DFT results

germanium phosphide in C2/m, monoclinic by PBE+D3(BJ) → unit-cell parameter a 14.46 Å, b-axis lattice constant 3.683 Å, cell length c 8.980 Å, crystallographic density D<sub>x</sub> 4.352 g/cm³, average nearest-neighbour interatomic distance 2.368 Å, angle between the a and c axes of the conventional cell 97.39 ° [experimental value: a = 15.195, b = 3.634, c = 9.194 Å (single crystal, single-crystal X-ray diffraction, on the paper's own axes); GeP (tetragonal high-pressure phase (distorted NaCl), quenched, I4mm): density 4.9 g/cm³ (X-ray density)]
chromium tantalate(100) slab in Pmn2<sub>1</sub>, orthorhombic, thickness t = 9.1 Å by MACE-MPA-0 (machine-learned potential) → specific surface energy 1.22 J/m²
Ga<sub>3</sub>PAs<sub>2</sub> in P3m1, trigonal, P<sub>As</sub><sup>×</sup> (site 1 of 2), biaxially strained by -0.75% in the (0001) plane ({111} in cubic notation), cell of 24 atoms, elemental reference states by PBE → ΔE<sub>f</sub> -0.18 eV
ordered GaP<sub>0.8</sub>As<sub>0.2</sub>(11-20) slab in R3m, rhombohedral, thickness t = 3.9 Å by PBE → EA 3.67 eV
beta-zinc pyrovanadate in C2/m, monoclinic by PBEsol → calculated VBM–CBM gap 1.89 eV
B11 TiAg(100) slab, thickness t = 5.7 Å by LDA (remark: doubtful) → density of electronic states g(E) within roughly 0.2 eV on either side of the Fermi level 1.110 states/eV per atom
MgSnO2I2 in Pmm2, sheet, 1 layer by PBE+D3 → density of electronic states g(E) within roughly 0.2 eV on either side of the Fermi level 0.403 states/eV per atom
monoclinic indium monoselenide in C2/m, monoclinic, isolated sheet, 3 layers thick by r2SCAN+D3(BJ) → cleaving energy 0.43 J/m²